Calculated properties

We ran HSE06@PBE on monoclinic indium monoselenide and found that its computed direct band gap is 1.588 eV. In experiments on InSe (hexagonal layered), the smallest direct gap is 1.4 eV.
We ran HSE06@PBE on the (001) surface plane of rock salt cesium chloride (space group #225) (slab thickness = 10.4 Å) and found that its computed direct band gap is 5.943 eV. In the lab, bulk CsCl (Pm-3m) shows a band gap of 8.3 eV.
When the (100) surface plane of ordered Ga0.4Al0.6Sb (space group #5) (slab thickness = 9.7 Å) is calculated with r²SCAN+rVV10, the computed direct band gap is 0.586 eV.
We ran vdW-DF-cx on antifluorite potassium sulfide and found that its computed direct band gap is 3.041 eV.
We ran HSE on a (100) film of HfO2 (about 7 Å thick) and found that its computed direct band gap is 5.344 eV.
When Al2NP (space group #156) is calculated with HSE, the computed direct band gap is 0.230 eV.
When the (10-10) surface of LiCl (space group P63mc) (10.2 Å film) is calculated with HSE, the computed direct band gap is 7.054 eV. In experiments on bulk LiCl (NaCl structure, Fm-3m), the band gap is 9.5 eV (approximate value).
When the (110) surface plane of PtNa2H6 (space group #225) (slab thickness = 7.7 Å) is calculated with DFT-LDA, the computed direct band gap is 3.580 eV.